First-principles data

At the r2SCAN level, cubic strontium chloride shows a lattice constant a of 6.993 Å, a density of 3.079 g/cm³, a mean distance to the nearest neighbour of 3.028 Å, a shortest distance from Cl to its first shell of neighbours of 3.028 Å and a longest distance from Cl to its first shell of neighbours of 3.028 Å. Experiment gives it a = 6.971 Å (diffraction) and a density of 3.052 g/cm³ (fluorite, 300 K, X-ray density).